Simulation summary

HSE12 predicts that Br substituting for I in a sheet of AcPtI (25% Br) (remark: doubtful) has an electron affinity of 3.9 eV.

r2SCAN predicts that ScRuCo2C in No. 123 has a net spin moment of 0.3 μB per atom.

r2SCAN predicts that a neutral La-on-Sc antisite in LaScNiP2 in P63mc (30-atom cell) (remark: doubtful: the average over energy may be far from the value at the Fermi level itself, and can even change the other way) has a density of states within about 0.4 eV of the Fermi energy of 0.198 states/eV per atom.

HSE06 predicts that the (100) surface of HgZnSe2 in Pna21 (14.3 Å film) has a calculated smallest direct gap of 1.517 eV.

MS-PBEl gives Sr_Rb in RbAgC2 in No. 123 (1 in 8) (remark: doubtful: it includes the strain energy of another functional's geometry) a substitution energy E_sub of -0.2 eV.

MACE-MPA-0 (machine-learned potential) gives VCrMnGe in No. 216 a min. optical phonon freq. at Γ (imag. as negative) of 211.0 1/cm.

LDA predicts that Co3ZnGa2 in No. 123 has a cell volume per atom of 11 Å^3/atom.

HSE06 gives Sr2NH in No. 164 a calculated Eg of 2.6 eV.

HSEsol gives a 2D sheet of HfVS2Te2 in No. 10 (1 layer) a net spin moment of 0.3 μB per atom.

SOGGA11 predicts that Hf3Cu4Si4 in No. 71 has a density of states within about 0.4 eV of the Fermi energy of 0.392 states/eV per atom.

HSE06 predicts that CdSnHg2Se4 in No. 31 has a calculated smallest direct gap of 1.520 eV.

HSE06 predicts that a (110)-oriented CrTaC2 surface in No. 123 (10.8 Å film) has a calculated Eg of 0.0 eV.

HSE06 predicts that Ni_Pt in Y3Pt2AuZn3 in No. 157 (1 in 6) has a density of states within about 0.4 eV of the Fermi energy of 0.558 states/eV per atom.

r2SCAN+D4 gives a (10-10)-oriented MgZn2F6 surface in No. 162 (13.3 Å film) an ionization potential (IP) of 8.0 eV.

PBEsol+DMFT gives Ru_Mo in epsilon-MoO3 (1 in 8) a largest paramagnetic-state d-shell local moment at long times of 1.345 μB and a largest instantaneous d-shell magnetic moment of 1.989 μB.

HSE06 predicts that neutral V_Si (site 3 of 7) in Ge3Si13 in No. 1 (32-atom cell, Si-rich) (remark: doubtful: it includes the strain energy of another functional's geometry) has a formation energy E_f of 4.0 eV.

HSE06+D3(BJ) predicts that Hf4ZrS10 in No. 164 has a calculated maximum gap around the Fermi energy of 1.711 eV and a calculated energy of the lowest unoccupied state relative to the highest occupied state of 1.711 eV.

v2-sregTM predicts that Sc4In2O in I4/mmm has a density of states within about 0.2 eV of the Fermi energy of 0.544 states/eV per atom.

PBEsol predicts that a (110)-oriented Ti2NbCo surface in No. 123 (8.5 Å film) has a surface energy γ of 2.2 J/m^2.

OFR2 predicts that Sr2Rh4ZnSn3 in P-4m2 (remark: doubtful: it includes the strain energy of another functional's geometry) has a ΔHf of -0.6 eV per atom.

PET-OMat-S+D3(BJ) (machine-learned potential) gives α-As2Te3 in No. 12 a cell volume per atom of 28 Å^3/atom. Measurements on As2Te3 (C2/m) find a volume of 28.25 Å³/atom (diffraction).

PBEsol predicts that H6PNO4 in No. 122 has a calculated maximum gap around the Fermi energy of 5.648 eV and a calculated energy of the lowest unoccupied state relative to the highest occupied state of 5.648 eV. As measured, it has an optical gap of 6.8 eV (approximate one-photon absorption edge).

AM05 predicts that neutral Nb_Co (site 1 of 2) in TiNbCo6 in No. 187 (24-atom cell) (remark: doubtful: the average over energy may be far from the value at the Fermi level itself, and can even change the other way) has a density of states within about 0.4 eV of the Fermi energy of 1.115 states/eV per atom.

PET-OMAD-S (machine-learned potential) predicts that LaAl in No. 63 has a bulk modulus of 54 GPa.